First-principles data

LiNbO3-type magnesium titanate
functional: GGA-PBEsol
mean electron mass: 1.81 m_e

4H-tin disulfide [P6₃mc, no. 186]
functional: r2SCAN+D3(BJ)
mean electron mass: 0.40 m_e

wurtzite ZnS [P63mc]
functional: LDA
mean electron mass: 0.16 m_e
experiment: electron mass = 0.28 m_e (experimental value quoted from Madelung's 1992 compilation)

KTaO3 [Pm-3m]
functional: GGA-PBEsol
remark: doubtful: two programs disagree under PBEsol
mean electron mass: 0.38 m_e
experiment: electron mass = 0.8 m_e (perovskite, density-of-states, Seebeck coefficient)

VSc₂PO₈ [P2/c, no. 13], superlattice, 2/2 stacking
functional: GGA-PBEsol
mean electron mass: 2.06 m_e

CuBa₂LiO₄ [P4/mmm, no. 123]
functional: BEEF-vdW
remark: doubtful
mean electron mass: 1.37 m_e

RhNa₂SbSe₄ [P2₁/m, no. 11], superlattice, 2/2 stacking
functional: BEEF-vdW
remark: doubtful: the gap is so narrow that the bands may be inverted
mean electron mass: 0.50 m_e

Cu2ScAlO4 [R-3m], 1 + 1 superlattice
functional: MS2
mean electron mass: 0.62 m_e

SrBaAt₄ [P-3m1, no. 164], superlattice, 1/1 stacking
functional: PBEsol+D3
mean electron mass: 0.22 m_e

B₂AsP [Pmc2₁, no. 26]
functional: HSE
mean electron mass: 0.29 m_e

In3Ga3P4As2 [C222], 2 + 2 superlattice
functional: r²SCAN
mean electron mass: 0.08 m_e

CeSrN₂ [R-3m, no. 166]
functional: HSE
mean electron mass: 0.55 m_e

SiGeO4 [P21], 4 + 4 superlattice
functional: r²SCAN
mean electron mass: 0.71 m_e

HfTiZr2S2Se6 [Pm], 1 + 1 superlattice
functional: LAK
remark: doubtful
mean electron mass: 0.58 m_e

potassium aluminate [P6₃/mmc, no. 194]
functional: LDA
mean electron mass: 0.48 m_e

CsGeClBr₂ [P4mm, no. 99]
functional: TM
mean electron mass: 0.12 m_e

NaKTe [P4/nmm, no. 129]
functional: GGA-PBEsol
mean electron mass: 0.22 m_e

Mg₂SiGeO₆ [C2/m, no. 12], superlattice, 1/1 stacking
functional: LDA
mean electron mass: 0.36 m_e

Cd₅ZnSeSTe₄ [P3m1, no. 156], superlattice, 2/2 stacking
functional: r²SCAN
mean electron mass: 0.11 m_e

Y₂C₃N₆ [C2/m, no. 12]
functional: GGA-PBEsol
mean electron mass: 0.78 m_e

Ba2SrMgSe2S2 [Pm], 3 + 3 superlattice
functional: HSE
mean electron mass: 0.44 m_e

Zn₂SeS [P-4m2, no. 115], superlattice, 2/2 stacking
functional: r²SCAN
mean electron mass: 0.16 m_e

Sr₂BaTeSeS [P1, no. 1], superlattice, 1/1 stacking
functional: mBJ
remark: doubtful
mean electron mass: 0.47 m_e